First-principles data

We ran DFT-HSE06 on Y5Re2O12 (C2/m) and found that its computed VBM–CBM gap is 0.77 eV.
We ran r2SCAN with HSE06 band edges on substitutional hydrogen on the oxygen site (H(O)) in sinoite (Si2ON2) (growth conditions most conducive to defect formation) (remark: further charges may be stable) and found that its energy of formation for net charge +1 with the electron chemical potential at the VBM is -0.83 eV.
When NpCl3F (C2/m, No. 12) is calculated with r2SCAN+rVV10, the electron affinity (EA) of a single layer is 6.03 eV, the M_tot (monolayer) is 3 μB per formula unit and the monolayer thickness excluding van der Waals radii is 3.28 angstrom.
We ran r2SCAN+U on FeAs3O9 (Cc, No. 9) and found that its one-dimensional rms displacement of Fe atoms at 0 K is 0.041 angstrom, its one-dimensional rms displacement of As atoms at 0 K is 0.037 angstrom and its one-dimensional rms displacement of O atoms at 0 K is 0.063 angstrom.
When holes in Bi2Ge3Se6 (R3m) is calculated with r2SCAN with spin–orbit coupling (remark: The undoped crystal's own electrons and holes change the coefficient by 10 μV/K or more up to 10²⁰ per cm³ at 300 K, up to 10²¹ at 600 K and up to 10²¹ at 900 K, and the second set's often at heavier doping and lower temperature too. Those values, of which some even have their sign reversed, hang on the overlap, and on giving electrons and holes the same relaxation time. r2SCAN can close a real gap. HSE06 gives these bands no gap), the Seebeck coefficient (1e+20 cm⁻³ doping, 900 K) is -9 uV/K.
We ran r2SCAN with HSE06 band edges on substitutional silicon on the aluminum site (Si(Al)) in copper gallium aluminum oxide Cu2GaAlO4 (P-3m1, No. 164) (growth conditions most conducive to defect formation) and found that its energy of formation for net charge +1 with the electron chemical potential at the VBM is 0.47 eV.
We ran r2SCAN with spin–orbit coupling on the magnesium zinc vanadium oxide Mg6ZnVO8 (P4/mmm, No. 123) and found that its magnetocrystalline anisotropy constant is 0.010 MJ/m³ and its E_MAE is 0.0095 meV per magnetic atom.
When amorphous Fe56B23Y21 is calculated with DFT-r2SCAN (remark: a learned potential made the glass; the density missed its lab check), the mean coordination by solid-angle shells is 11.270 and the mean bond length by solid-angle shells is 2.655 Å.
We ran DFT-r2SCAN on the yttrium nickel telluride Y5Ni2Te (I4/mcm, No. 140) and found that its number of electrons per f.u. not assigned to any atom is 0.14.
When MgPdPt2 (P4/mmm) is calculated with DFT-r2SCAN, the Vzz(Pt) is -8.68 ×10²¹ V/m² and the electric field gradient asymmetry η at the platinum nucleus is 0.69.
We ran DFT-r2SCAN on Y3O3Se (R-3, No. 148) and found that its polaronic hole mass is 7.7 mₑ.
When LuTa6Cl18 (R-3) is calculated with r2SCAN+rVV10, the binding energy per atom relative to free atoms (SOC included) is 4.76 eV/atom.
We ran r2SCAN with spin–orbit coupling on p-type conduction in strontium aluminum oxide Sr2Al6O11 (Pnnm, No. 58) (remark: The holes are so heavy that they may hop rather than move in bands, which the calculation assumes) and found that its largest ratio of power factor to scattering time at 300 K is 2.5 ×10¹⁰ W/(m K² s), its largest ratio of power factor to scattering time at 600 K is 1.8 ×10¹⁰ W/(m K² s) and its largest ratio of power factor to scattering time at 900 K is 1.8 ×10¹⁰ W/(m K² s).
When chalcopyrite CuAlTe2 (geometry from r2SCAN plus rVV10 nonlocal correlation) is calculated with G0W0 from r2SCAN, plus r2SCAN's shift by spin-orbit coupling, the computed VBM–CBM gap is 2.24 eV. As measured, it has a band gap of 2.06 eV.
We ran r2SCAN+rVV10 with HSE06 band edges on tetragonal Hf3Si2(110)/orthorhombic Sr2Nb2O7(010) (remark: this method failed a lab check: a barrier's change between two metals on one substrate) and found that its electron Schottky barrier is 0.08 eV.
When the lithium chromium sulfide LiCrS2 (P-3m1, No. 164) is calculated with r2SCAN with spin–orbit coupling, the Cr orbital magnetic moment (spin quantization axis along a) is -0.015 μB and the μ_orb of Cr (spins ∥ [0.50 1 −0.10]) is -0.015 μB.
We ran DFT-r2SCAN on CrGeOS (P1, No. 1) and found that its Vzz(S) is -6.13 ×10²¹ V/m², its electric field gradient asymmetry η at the sulfur nucleus is 0.85, its magnitude of the S quadrupole coupling constant is 10.3 MHz and its highest NQR transition frequency for S is 5.73 MHz.
When W on Ta's site in MgTa2O6 (Pbcn) is calculated with r2SCAN with HSE06 band edges, the zero-phonon transition energy for hole capture by the q = 0 defect is 4.02 eV, the E_rel (h⁺ capture at q = 0) is 1.00 eV, the mean energy of the phonons coupled to hole capture by a centre of charge 0 is 81 meV, the HR factor S, lower limit (h⁺ capture, charge state 0) is 12.4, the ΔEb (classical, nonradiative hole capture, q = 0) is 2.27 eV and the vertical emission energy for radiative hole capture by the 0 state is 3.02 eV.
We ran DFT-HSE06 on substitutional oxygen on the phosphorus site (O(P)) in magnesium copper phosphide MgCuP (Pnma, No. 62) and found that its E(0/+) - E_VBM is 0.27 eV, its donor ionization energy (0/+) is 0.23 eV, its acceptor ionization energy (-/0) is 0.36 eV and its E_CBM - E(-/0) is 0.13 eV.
We ran r2SCAN with spin–orbit coupling on V2Rh2Au intermetallic (P4/mbm, No. 127) and found that its magnetocrystalline anisotropy constant is -0.16 MJ/m³ and its E_MAE is -0.036 meV per magnetic atom.
When LaVO4 (P21/c) (on the r2SCAN structure) is calculated with G0W0 from PBE, the computed VBM–CBM gap is 5.48 eV. As measured, it has an optical gap of 3.4 eV (roughly, from a Tauc plot that assumes an indirect gap, at room temperature, by diffuse reflectance, on a polycrystal).
We ran r2SCAN with spin–orbit coupling on BaMn2Al9 intermetallic (P6/mmm, No. 191) and found that its orbital moment per Ba atom (M ∥ c) is 0.000 μB, its orbital moment per Mn atom (M ∥ c) is 0.018 μB, its Ba orbital magnetic moment (spin quantization axis along a) is -0.002 μB and its Mn orbital magnetic moment (spin quantization axis along a) is 0.019 μB.
When the manganese molybdenum oxide MnMoO4 (Cmcm, No. 63) is calculated with r2SCAN with spin–orbit coupling, the magnetocrystalline anisotropy constant is 0.0006 MJ/m³ and the E_MAE is 0.0003 meV per magnetic atom.
When VCo4Zn3 (I4/mmm) is calculated with r2SCAN with spin–orbit coupling, the magnetocrystalline anisotropy constant is 1.02 MJ/m³ and the E_MAE is 0.15 meV per magnetic atom.